Calculated properties

When bütschliite K$_{2}$CaC$_{2}$O$_{6}$ is calculated with PBE+D3, the bulk modulus is 49 GPa. When it is measured, the bulk modulus is 46.9 GPa (single crystal, 295 K, single-crystal and powder synchrotron XRD in a diamond anvil cell).
When SnTi$_{2}$C MAX phase (P6$_{3}$/mmc, hexagonal) is calculated with rev-vdW-DF2, the bulk modulus is 143 GPa. Experimentally, it has a bulk modulus of 152 GPa (211 MAX phase, hexagonal, powder, 300 K, high-pressure synchrotron XRD in DAC).
When zircon-type VDyO$_{4}$ is calculated with BLYP, the bulk modulus is 122 GPa. As measured, it has a bulk modulus of 118 GPa (powder, high-pressure X-ray diffraction in boron nitride).
We ran HSEsol on rock-salt BaS (Fm$\bar{3}$m, cubic) and found that its bulk modulus is 48 GPa. In the lab, it shows a bulk modulus of 39.42 GPa (powder).